DFT results

CuMn3 (space group Pmmn), -0.75% uniaxial strain along [001] by PBEsol (remark: doubtful) -> a 4.000 Å, cell parameter along the b axis 4.992 Å, unit-cell parameter c 4.248 Å, crystallographic density Dx 8.943 g/cm3, average nearest-neighbor distance 2.440 Å, min. Mn–1NN distance 2.437 Å
HfZrPt2Pd4 (space group P4/mmm), -1.6% biaxial strain in the (110) plane by r²SCAN -> a 5.627 Å, unit-cell parameter c 3.973 Å, crystallographic density Dx 14.34 g/cm3, average nearest-neighbor distance 2.787 Å, min. Pt–1NN distance 2.789 Å, maximum first-shell Pt–neighbour separation r_max 2.834 Å
iron monoboride (FeB) (space group Pnma), spins ferromagnetic by PBEsol -> a 5.315 Å, cell parameter along the b axis 2.941 Å, unit-cell parameter c 3.958 Å, crystallographic density Dx 7.157 g/cm3, average nearest-neighbor distance 1.955 Å; vs expt.: FeB (Pnma): a = 5.502, b = 2.948, c = 4.06 Å (300 K, diffraction, on the paper's own axes), density 6.75 g/cm³
SnAuSb (space group P3m1) by PBEsol -> a 4.110 Å, unit-cell parameter c 4.994 Å, crystallographic density Dx 9.944 g/cm3, average nearest-neighbor distance 2.770 Å
yttrium disilicide (YSi2) (space group Cmcm) by r²SCAN -> a 3.819 Å, cell parameter along the b axis 16.84 Å, unit-cell parameter c 3.771 Å, crystallographic density Dx 3.974 g/cm3, average nearest-neighbor distance 2.643 Å; vs expt.: YSi2 (phase not stated): density 4.39 g/cm³
Fe6Si (space group R-3m), at 7.5 GPa by PBEsol -> a 3.878 Å, unit-cell parameter c 16.79 Å, crystallographic density Dx 8.272 g/cm3, average nearest-neighbor distance 2.368 Å, min. Fe–1NN distance 2.365 Å, maximum first-shell Fe–neighbour separation r_max 2.426 Å
BiPd9Fe2 (space group P4/mmm) by r²SCAN -> a 3.953 Å, unit-cell parameter c 11.79 Å, crystallographic density Dx 11.53 g/cm3, average nearest-neighbor distance 2.726 Å
rhenium hexafluoride (ReF6) (space group R-3) by r2SCAN+D3(BJ) -> a 5.018 Å, unit-cell parameter c 13.49 Å, crystallographic density Dx 5.086 g/cm3, average nearest-neighbor distance 1.838 Å; vs expt.: ReF6 (cubic, Im-3m): density 4.06 g/cm³ (crystalline solid)
C10H4Br4N2 (space group Cc), at 4 GPa by r2SCAN+D3(BJ) -> a 7.392 Å, cell parameter along the b axis 19.46 Å, unit-cell parameter c 7.651 Å, crystallographic density Dx 3.116 g/cm3, average nearest-neighbor distance 1.343 Å, min. Br–1NN distance 1.889 Å; vs expt.: C10H4Br4N2 (Cc): a = 8.111, b = 20.376, c = 8.266 Å (110 K, X-ray diffraction, on the paper's own axes)
CuFeC5N6O (space group I4mm), +0.8% biaxial strain in the (110) plane by r²SCAN -> a 7.106 Å, unit-cell parameter c 10.98 Å, crystallographic density Dx 1.675 g/cm3, average nearest-neighbor distance 1.249 Å, min. Fe–1NN distance 1.650 Å, maximum first-shell Fe–neighbour separation r_max 1.650 Å
AlPSiS (space group P3m1) by HSE06+D3 -> a 3.538 Å, unit-cell parameter c 7.943 Å, crystallographic density Dx 2.277 g/cm3, average nearest-neighbor distance 2.279 Å
CaRhFeAsP (space group Imm2) by r²SCAN -> a 3.889 Å, cell parameter along the b axis 3.932 Å, unit-cell parameter c 10.97 Å, crystallographic density Dx 6.035 g/cm3, average nearest-neighbor distance 2.454 Å, min. As–1NN distance 2.388 Å
Zr2CuSb3 (space group P-4m2), +2% biaxial strain in the (001) plane by PBEsol -> a 3.956 Å, unit-cell parameter c 8.406 Å, crystallographic density Dx 7.715 g/cm3, average nearest-neighbor distance 2.899 Å, min. Zr–1NN distance 2.950 Å, maximum first-shell Zr–neighbour separation r_max 3.054 Å; vs expt.: unstrained Zr2CuSb3 (P-4m2): a = 3.94 Å (powder X-ray diffraction)
Pb2Hg3SeTe4 (space group Immm) by r²SCAN -> a 4.321 Å, cell parameter along the b axis 6.403 Å, unit-cell parameter c 21.67 Å, crystallographic density Dx 8.893 g/cm3, average nearest-neighbor distance 3.014 Å
AlYGeO5 (space group Pbam) by r²SCAN -> a 7.247 Å, cell parameter along the b axis 8.336 Å, unit-cell parameter c 5.614 Å, crystallographic density Dx 5.259 g/cm3, average nearest-neighbor distance 1.890 Å, min. Ge–1NN distance 1.758 Å
CdAuKS2 (space group P2/c), +1% uniaxial strain along [100] by HSE06 -> a 7.053 Å, cell parameter along the b axis 5.561 Å, unit-cell parameter c 7.146 Å, crystallographic density Dx 5.044 g/cm3, average nearest-neighbor distance 2.557 Å, maximum first-shell S–neighbour separation r_max 2.625 Å
HfTi3CN3 (space group P4/mmm), +1.5% uniaxial strain along [110] by r²SCAN -> a 4.358 Å, unit-cell parameter c 4.366 Å, crystallographic density Dx 7.534 g/cm3, average nearest-neighbor distance 2.179 Å, min. Hf–1NN distance 2.179 Å, maximum first-shell Hf–neighbour separation r_max 2.183 Å
carbon dioxide (CO2) (space group Cmce), at 0.5 GPa by r2SCAN+D3(BJ) -> a 5.263 Å, crystallographic density Dx 1.828 g/cm3, average nearest-neighbor distance 1.160 Å; vs expt.: CO2 (dry ice, Pa-3) at ambient pressure: density 1560 kg/m³
Nb8V (space group I4/mmm), -0.8% uniaxial strain along [001] by r²SCAN -> a 9.841 Å, unit-cell parameter c 3.245 Å, crystallographic density Dx 8.394 g/cm3, average nearest-neighbor distance 2.791 Å, min. Nb–1NN distance 2.773 Å, maximum first-shell Nb–neighbour separation r_max 3.331 Å
In2S3 (space group R-3c) by HSE06 -> a 6.586 Å, unit-cell parameter c 17.66 Å, crystallographic density Dx 4.892 g/cm3, average nearest-neighbor distance 2.559 Å, min. S–1NN distance 2.559 Å, maximum first-shell S–neighbour separation r_max 2.706 Å; vs expt.: a = 6.561, c = 17.57 Å (diffraction); In2S3 (β, I41/amd): density 4.61 g/cm³
SnPbTeSe (space group Pmm2), -1.5% uniaxial strain along [100] by HSE06 -> a 4.347 Å, cell parameter along the b axis 6.284 Å, unit-cell parameter c 9.195 Å, crystallographic density Dx 7.040 g/cm3, average nearest-neighbor distance 2.989 Å, min. Te–1NN distance 3.055 Å
NiBaGe2 (space group R-3m) by r²SCAN -> a 4.081 Å, unit-cell parameter c 18.31 Å, crystallographic density Dx 6.437 g/cm3, average nearest-neighbor distance 2.677 Å
ZrMnO3 (space group R3c), -0.75% biaxial strain in the (0001) plane by r²SCAN -> a 5.352 Å, unit-cell parameter c 14.58 Å, crystallographic density Dx 5.350 g/cm3, average nearest-neighbor distance 2.056 Å, min. Mn–1NN distance 2.092 Å, maximum first-shell Mn–neighbour separation r_max 2.315 Å
CrIBr2 (space group C2), no spin by r2SCAN+rVV10 -> a 6.422 Å, cell parameter along the b axis 10.29 Å, unit-cell parameter c 6.708 Å, crystallographic density Dx 5.314 g/cm3, average nearest-neighbor distance 2.458 Å
Pb4Sn5Si3 (space group P3m1), at 2 GPa by r²SCAN -> a 4.443 Å, unit-cell parameter c 22.25 Å, crystallographic density Dx 6.578 g/cm3, average nearest-neighbor distance 2.683 Å, min. Pb–1NN distance 2.678 Å, maximum first-shell Pb–neighbour separation r_max 2.952 Å
PbHfMg2 (space group P4/mmm) by r²SCAN -> a 4.392 Å, unit-cell parameter c 4.498 Å, crystallographic density Dx 8.312 g/cm3, average nearest-neighbor distance 3.106 Å, min. Mg–1NN distance 3.106 Å, maximum first-shell Mg–neighbour separation r_max 3.143 Å
Sn2YLaSb2O12 (space group P31m) by r²SCAN -> a 5.322 Å, unit-cell parameter c 10.18 Å, crystallographic density Dx 5.990 g/cm3, average nearest-neighbor distance 2.056 Å, min. La–1NN distance 2.316 Å, maximum first-shell La–neighbour separation r_max 2.316 Å
Co3Ni3Ge2Si4 (space group Pm), at 4 GPa by r²SCAN -> a 5.605 Å, cell parameter along the b axis 3.205 Å, unit-cell parameter c 7.671 Å, crystallographic density Dx 7.385 g/cm3, average nearest-neighbor distance 2.301 Å, min. Si–1NN distance 2.265 Å
chalcopyrite magnesium silicon nitride, -2.4% biaxial strain in the (001) plane by PBEsol -> a 4.498 Å, unit-cell parameter c 8.289 Å, crystallographic density Dx 3.185 g/cm3, average nearest-neighbor distance 1.831 Å, min. Si–1NN distance 1.751 Å, maximum first-shell Si–neighbour separation r_max 1.751 Å; vs expt.: unstrained MgSiN2 (Pna21): density 3.12 g/cm³ (X-ray density, X-ray powder diffraction)
C10H10F6IN2P (space group C2/m) by r2SCAN+D3(BJ) -> a 13.63 Å, unit-cell parameter c 8.161 Å, crystallographic density Dx 2.026 g/cm3, average nearest-neighbor distance 1.263 Å, conventional unit cell angle β 105.6 degrees; vs expt.: a = 13.683, b = 6.749, c = 8.405 Å (single crystal, 170 K, single-crystal X-ray diffraction, on the paper's own axes)
Pd3V (space group P63/mmc) by PBEsol -> a 5.424 Å, unit-cell parameter c 4.417 Å, crystallographic density Dx 10.93 g/cm3, average nearest-neighbor distance 2.677 Å, min. Pd–1NN distance 2.671 Å, maximum first-shell Pd–neighbour separation r_max 2.753 Å
C13H6Cl2N3O2 (space group P21/c) by HSE06+D3 -> a 7.110 Å, cell parameter along the b axis 15.80 Å, unit-cell parameter c 12.58 Å, crystallographic density Dx 1.609 g/cm3, average nearest-neighbor distance 1.207 Å, conventional unit cell angle β 116.3 degrees; vs expt.: a = 7.134 Å (single crystal, 293 K, single-crystal X-ray diffraction, on the paper's own axes)